How well do first-principles methods describe Ti2SiC (P63/mmc)?

Lattice constant c: calculated: r2SCAN 12.79 Å | expt.: 12.804 Å (powder XRD)
Lattice constant a: calculated: r2SCAN 3.047 Å | expt.: 3.047 Å (powder XRD)